Computed values

Sn2S3 (tin sesquisulfide) (space group #166)
functional: hybrid DFT (HSE06)
calculated band gap: 0.0 eV
experimental value: Sn2S3 (Pnma): band gap 1.09 eV

CsTlO2 (space group #166), biaxially strained by -2.25% in the (0001) plane
functional: DFT (r2SCAN)
strain normal to the (0001) plane: 1.381 %

SrV2O6 (space group C2/m), +0.8% biaxial strain in the (010) plane
functional: r²SCAN+D3(BJ)
lowest optical phonon at the zone centre (negative if imaginary): 89.16 cm⁻¹
mean electronic relative permittivity: 4.590
long-wavelength refractive index (mean over directions): 2.142

VCr3SeS5 (space group #1)
functional: DFT (r2SCAN)
remark: not the ground state
mean distance from S to its 4 nearest neighbours: 2.418 Å

TaNb5 (space group #65)
functional: DFT-PBEsol
density of states within about 0.2 eV of the Fermi level: 1.426 states/eV per atom

V6CO2 (space group #162)
functional: DFT-PBEsol
elastic constant C33: 376.2 GPa
elastic constant C44: 135.7 GPa
Poisson's ratio (Hill average): 0.323
longitudinal speed of sound in a polycrystal: 7.983 km/s
transverse speed of sound in a polycrystal: 4.082 km/s
elastic Debye temperature: 623.4 K

SiP (silicon phosphide) (space group #164), biaxially strained by -1% in the (0001) plane
functional: rev-vdW-DF2
volume: 20 Å³ per atom
experimental value: unstrained SiP (Cmc21): volume 20.64 Å³/atom (293 K, diffraction)

L10 VPt, biaxially strained by +1% in the (001) plane
functional: DFT (r2SCAN)
lattice constant a: 2.711 Å
lattice constant c: 3.860 Å
density: 14.40 g/cm³
mean distance to the nearest neighbour: 2.711 Å
shortest distance from Pt to its first shell of neighbours: 2.711 Å
longest distance from Pt to its first shell of neighbours: 2.721 Å
experimental value: unstrained VPt (P4/mmm): a = 2.694, c = 3.88 Å (diffraction)

YMoPb (space group #129)
functional: rMS-RPBEl
volume: 23 Å³ per atom

ordered MgSn0.5Ge0.5Se3 (space group #146)
functional: SevenNet-l3i5 (machine-learned potential)
remark: without LO-TO splitting
highest zone-center phonon: 215 cm⁻¹

KRhSe2 (space group P-3m1)
functional: DFT-PBEsol
volume: 23 Å³ per atom

ordered CdSe0.8Te0.2 (space group #160)
functional: SevenNet-0 (machine-learned potential)
bulk modulus: 42 GPa

C3FN (space group #11)
functional: r²SCAN+D3(BJ)
remark: without LO-TO splitting
highest zone-center phonon: 2419 cm⁻¹

CuO (space group P42/mmc), +1.5% biaxial strain in the (100) plane
functional: hybrid DFT (HSE06)
volume: 11 Å³ per atom
experimental value: unstrained CuO (C2/c): volume 10.13 Å³/atom (diffraction)

CS2 (carbon disulphide) (space group #64), under an applied pressure of 3 GPa
functional: B3PW91
calculated smallest direct gap: 3.678 eV

Zr3CoNi2Zn3 (space group #189)
functional: BEEF-vdW
formation energy: -0.4 eV per atom